Calculated properties

Compound, Space group, Case, Theory, Remark, Ionization potential [eV], observed
low quartz (O₂Si), -, "(0001) surface plane, 10.9 Å slab", PBEsol, -, 8.4, O2Si (amorphous): ionisation energy = 9.4 eV
GeN₂OSi, -, "(100)-oriented film, ~10 Å thick, indexed on the ordered crystal's axes", PBE0@PBE, -, 8.1, -
Mo₂S₃Se₃W, "Cm, #8", "nanosheet, layer count 1", PBE+D3(BJ), doubtful, 5.6, -
zinc-blende ZnS, F-43m, "(110) surface, 15.1 Å film", PBE0@PBE, -, 7.3, "ionisation energy = 7.5 eV ((110) face, photoemission)"
GeTe₄Zr, "Cmc2₁, #36", "nanosheet, 2-layer slab", PBE+D3(BJ), -, 4.6, -
β-O₇V₂Zn₂, "C2/m, #12", "(110) surface plane, 5.0 Å slab", HSE06, -, 8.8, -
ordered W₀.₇₅Mo₀.₂₅S₂, "Cm, #8", "nanosheet, 2-layer slab", HSE06, doubtful, 5.6, -
ordered MoSe₁.₄Te₀.₆, "Cm, #8", "nanosheet, layer count 1", rev-vdW-DF2, doubtful, 5.5, -
Se₂Si, "I4̄2d, #122", "(110) surface plane, 10.6 Å slab", r2SCAN, -, 6.5, -
GaP, -, "(110) surface plane, 9.7 Å slab", PBE, -, 5.3, ionisation energy = 6.01 eV ((110) face)
Ga3AlN2P2, Cm, "(010) surface, 8.8 Å film", HSE06@PBE, -, 6.0, -
ordered In₀.₄Ga₀.₂Al₀.₄P, "Cm, #8", "(010) surface plane, 8.0 Å slab", PBEsol, -, 5.4, -
Al5P2As2Sb, Imm2, "(010) surface, 4.0 Å film", PBEsol, -, 4.9, -
ordered In₀.₂Al₀.₈Sb, "R3m, #160", "(112̄0) surface plane, 8.8 Å slab", LDA, -, 5.0, -
wurtzite InSb, -, "(112̄0) surface plane, 9.2 Å slab", PBE, -, 4.7, InSb (F-43m): ionisation energy = 4.77 eV (photothreshold)
BiF₆Na, "Fm3̄m, #225", "(001) surface plane, 4.3 Å slab", r2SCAN, -, 10.3, -